DFT results

EAM (force field) gives orthorhombic NiFe7 [Cmmm] a cell volume per atom of 11.7 Å^3/atom.
MACE-MPA-0+D3(BJ) (machine-learned potential) predicts that cubic barium stannate [Pm-3m] has a cell volume per atom of 14.4 Å^3/atom. In experiments on BaSnO3 (Pm-3m), the volume is 13.87 Å³/atom (diffraction).